{"compound": "Co2LaB2", "space_group": "I4/mmm", "system": "at 3 GPa", "method": "SG4", "product of resistivity and electron mean free path along the c direction [10⁻¹⁶ Ω m²]": 10.01}
{"compound": "N2Te3O", "space_group": "Cc", "method": "r²SCAN+D3(BJ)", "remark": "doubtful: two programs disagree under rVV10", "unit-cell parameter b [Å]": 9.196}
{"compound": "PdTe5", "space_group": "P2/m", "system": "+5.4% shear strain between [100] and [010]", "method": "PBEsol", "density of states within about 0.2 eV of the Fermi energy [states/eV per atom]": 0.419, "E_strain [meV per atom]": 9.128, "shear stress τ [GPa]": 1.872}
{"compound": "Mg2La3Zn", "space_group": "Cmmm", "method": "SG4", "remark": "doubtful: the average over energy may be far from the value at the Fermi level itself, and can even change the other way", "density of states within about 0.2 eV of the Fermi energy [states/eV per atom]": 1.036}
{"compound": "SbSeCl", "space_group": "C2/m", "method": "LDA", "remark": "without LO-TO splitting", "maximum zone-center phonon frequency (no LO-TO splitting) [1/cm]": 223}
{"compound": "HgAg2GeS2Se2", "space_group": "Fmm2", "method": "r2SCAN", "wavenumber of the lowest-lying optical phonon at the Brillouin zone centre (negative if imaginary) [1/cm]": 11.65}
{"compound": "BiAgF4", "space_group": "I41/amd", "system": "+2.4% biaxial strain in the (001) plane, other dimensions held", "method": "PET-MAD-S 1.6 (machine-learned potential)", "E_strain [meV per atom]": 9.135, "average in-plane stress (tensile positive) [GPa]": 3.823}
{"compound": "Mg2CaNAs", "space_group": "P4/mmm", "method": "PET-OMat-S+D3(BJ) (machine-learned potential)", "formation enthalpy [eV per atom]": -0.95}
{"compound": "AlCuAu2", "space_group": "P4/mmm", "system": "on the lattice of Pt2CuAl", "method": "LDA (VWN)", "density of states within about 0.2 eV of the Fermi energy [states/eV per atom]": 0.280, "average vF [10⁵ m/s]": 10.93}
{"compound": "AlInZnTe4", "space_group": "I-4", "method": "SCAN", "remark": "doubtful", "me* [m0]": 0.16}
{"compound": "ordered Ge0.125Si0.875", "space_group": "P-4m2", "system": "+1.5% biaxial strain in the (001) plane", "method": "r2SCAN", "cell volume per atom [Å3/atom]": 20.8}
{"compound": "Pt3TeS5", "space_group": "Cm", "system": "-3% uniaxial strain along [010]", "method": "HSE06+D3(BJ)", "cell volume per atom [Å3/atom]": 18.3}
{"compound": "V4N", "space_group": "Cmmm", "method": "r²SCAN+rVV10", "cell volume per atom [Å3/atom]": 11.6}
{"compound": "PbBa2F6", "space_group": "Immm", "system": "+1.6% biaxial strain in the (010) plane, other dimensions held", "method": "HSE06+BSE", "lowest direct exciton binding energy [eV]": 1.501, "EX (lowest bright state) [eV]": 5.126, "n_BSE(589 nm)": 1.710}
{"compound": "Sn3CuBa", "space_group": "I4mm", "method": "HSE06", "cell volume per atom [Å3/atom]": 27.1}
{"compound": "ReRb2CsO4", "space_group": "I-4", "method": "r²SCAN+rVV10", "formation enthalpy [eV per atom]": -1.84}
{"compound": "Na5H4F", "space_group": "R-3m", "method": "PET-MAD-S 1.6 (machine-learned potential)", "modulus of rigidity (Hill average) [GPa]": 23.38, "VRH-averaged elastic modulus E [GPa]": 53.20, "elastic tensor component C11 [GPa]": 56.15, "elastic tensor component C12 [GPa]": 8.45, "elastic tensor component C13 [GPa]": 8.70, "elastic tensor component C33 [GPa]": 56.21}
{"compound": "CdBa2O3", "space_group": "Immm", "system": "on the lattice of Sr2CdO3", "method": "HSE06", "mean distance to the closest neighbouring atom [Å]": 2.408, "average distance from the Ba site to its 6 nearest neighbors [Å]": 2.576}
{"compound": "NbRb2SeCl5", "space_group": "I4mm", "method": "PET-MAD-S 1.6 (machine-learned potential)", "modulus of rigidity (Hill average) [GPa]": 7.74, "VRH-averaged elastic modulus E [GPa]": 19.79, "elastic tensor component C11 [GPa]": 27.83, "elastic tensor component C12 [GPa]": 5.89, "elastic tensor component C13 [GPa]": 11.46, "elastic tensor component C33 [GPa]": 20.64}
{"compound": "Mn2LaSi2", "space_group": "I4/mmm", "method": "HISS", "magnetic moment [Bohr magnetons per atom]": 1.67, "experiment": "net moment = 0.688 μB/atom (give or take 0.08, the ferromagnetic component of a canted order, at 3 K, by neutron diffraction, on a powder)"}
{"compound": "ZrNbMoN3", "space_group": "P6322", "method": "HSE06", "formation enthalpy [eV per atom]": -0.97}
{"compound": "GaAl4P5", "space_group": "I-4", "method": "r2SCAN", "volumetric mass density [g/cm^3]": 2.693, "mean distance to the closest neighbouring atom [Å]": 2.370, "unit-cell edge length a [Å]": 8.655, "lattice constant c [Å]": 5.474, "average distance from the P site to its 4 nearest neighbors [Å]": 2.370}
{"compound": "GaPOS3", "space_group": "P1", "system": "+2.4% uniaxial strain along [001]", "method": "vdW-DF", "cell volume per atom [Å3/atom]": 22.5}
{"compound": "ZnSc3C", "space_group": "P63/m", "method": "PBEsol", "density of states within about 0.2 eV of the Fermi energy [states/eV per atom]": 0.721, "elastic tensor component C11 [GPa]": 134.4, "elastic tensor component C12 [GPa]": 64.37, "elastic tensor component C13 [GPa]": 35.91, "elastic tensor component C33 [GPa]": 44.94, "elastic tensor component C44 [GPa]": -1.41}
{"compound": "BaSr5O6", "space_group": "P-62m", "method": "MACE-MPA-0 (machine-learned potential)", "shear sound speed (polycrystalline) [km/s]": 2.764, "Debye temperature (elastic) [K]": 348.1}
{"compound": "SnTe", "space_group": "P3m1", "method": "optB88-vdW", "cell volume per atom [Å3/atom]": 36.4, "experiment": "SnTe (Fm-3m): volume = 31.55 Å³/atom (diffraction)"}
{"compound": "Ir2Cr", "space_group": "Fmmm", "method": "HSE06", "theoretical band gap [eV]": 0.00}
{"compound": "InB3N4", "space_group": "P-4m2", "method": "PET-OMat-S (machine-learned potential)", "remark": "without LO-TO splitting", "maximum zone-center phonon frequency (no LO-TO splitting) [1/cm]": 1084}
{"compound": "FeNi", "space_group": "C2/m", "method": "LDA", "magnetic moment [Bohr magnetons per atom]": 1.51, "experiment": "Fe0.5Ni0.5 (alloy, Fm-3m): saturation moment per atom = 1.69 μB (experimental value quoted from Swartzendruber et al.)"}
{"compound": "AlSr2GeP", "space_group": "P21/m", "method": "PBEsol", "wavenumber of the lowest-lying optical phonon at the Brillouin zone centre (negative if imaginary) [1/cm]": 39.38}
{"compound": "AuPdZr4", "space_group": "Cmmm", "method": "SevenNet-l3i5 (machine-learned potential)", "modulus of rigidity (Hill average) [GPa]": 23.62, "VRH-averaged elastic modulus E [GPa]": 66.26, "isotropic Poisson ratio (VRH)": 0.403, "polycrystalline longitudinal elastic wave velocity vl [km/s]": 4.052, "shear sound speed (polycrystalline) [km/s]": 1.635, "Debye temperature (elastic) [K]": 200.0}
{"compound": "ZnZrSc2", "space_group": "P4mm", "method": "MACE-MPA-0 (machine-learned potential)", "elastic tensor component C44 [GPa]": 50.40, "isotropic Poisson ratio (VRH)": 0.274, "polycrystalline longitudinal elastic wave velocity vl [km/s]": 4.440, "shear sound speed (polycrystalline) [km/s]": 2.476, "Debye temperature (elastic) [K]": 294.9}